Simulation summary

Pd11Ag3Si6 (Pmc21), no spin by DFT-r2SCAN => volume 15 Å^3/atom
Al3AuS5 (P3m1), ISPIN = 1 by r2SCAN+rVV10 => volume 19 Å^3/atom
Y2GeS (I41/amd) by r2SCAN+rVV10 => volume 23 Å^3/atom
Al3SbO6 (Cmc2_1) by DFT-r2SCAN => volume 12 Å^3/atom
BiNi2Mn (C2/m) by r2SCAN+rVV10 => volume 18 Å^3/atom
InMn6Sb (P-6m2) by DFT-r2SCAN => volume 17 Å^3/atom
BiNi2 (Pmma) by r2SCAN+rVV10 => volume 19 Å^3/atom
Zr3SrCS5 (Pnma) by DFT-r2SCAN => volume 21 Å^3/atom
Hf3N4 (C2/m) by DFT-r2SCAN => volume 12 Å^3/atom [expt.: Hf3N4 (I-43d): volume = 10.75 Å³/atom (diffraction)]
Ga2Mo4Ti (P2/m) by DFT-r2SCAN => volume 15 Å^3/atom
IrSbTe4 (P1) by r2SCAN+rVV10 => volume 28 Å^3/atom
NiFe2O4 (Imma) by r2SCAN+U => volume 11 Å^3/atom